{"compound": "La2PdGa3 intermetallic", "space_group": "Fmmm", "method": "PET-OMat-S (machine-learned potential)", "remark": "without LO-TO splitting", "highest Γ-point phonon frequency [cm-1]": 217}
{"compound": "NaScW2O8", "space_group": "P-3m1", "method": "PET-OMAD-S (machine-learned potential)", "lowest ω_opt(Γ) (< 0 if imaginary) [cm-1]": 39.05}
{"compound": "zinc phosphide ZnP2", "space_group": "Pna21", "system": "at 10 GPa", "experimental value": "ZnP2 (P21/c) at ambient pressure: hole mass 4.27 m_e (along a, exciton reflectivity and transmission spectra)", "method": "GGA-PBEsol", "directional harmonic mean hole mass ⟨1/m_h*⟩⁻¹ [m₀]": 0.356}
{"compound": "Bi2TeO6", "space_group": "Cmce", "system": "at 3 GPa", "method": "r²SCAN", "electron effective mass [m₀]": 0.49}
{"compound": "Ba8Sn3GeP8", "space_group": "P1", "system": "-0.8% biaxial strain in the (001) plane", "method": "GGA-PBEsol", "V/N [Å³/atom]": 29.7}
{"compound": "Rh21NiPt2 intermetallic", "space_group": "Immm", "method": "GGA-PBEsol", "E_form [eV/atom]": 0.01}
{"compound": "lanthanum copper oxide La3Cu2O7", "space_group": "I4/mmm", "method": "CHGNet 0.3.0 (machine-learned potential)", "V/N [Å³/atom]": 12.8}
{"compound": "rubidium lead telluride Rb2Pb3Te5", "space_group": "C2/m", "method": "HISS", "V/N [Å³/atom]": 40.8}
{"compound": "manganese iron germanide MnFe6Ge6", "space_group": "P6/mmm", "method": "PET-OMat-S (machine-learned potential)", "V/N [Å³/atom]": 13.4}
{"compound": "CsRb3Cu2Sn2 intermetallic", "space_group": "Pm", "system": "+1% biaxial strain in the (010) plane, other dimensions held", "method": "HSE06", "calculated band gap E_g [eV]": 0.00}
{"compound": "Cd2Zn3Ga3 intermetallic", "space_group": "R32", "system": "+3% biaxial strain in the (0001) plane", "method": "GGA-PBEsol", "average in-plane normal stress (+ tensile, − compressive) [GPa]": 0.222}
{"compound": "Ta4CrFe3 intermetallic", "space_group": "I4/mmm", "method": "r²SCAN", "calculated band gap E_g [eV]": 0.00}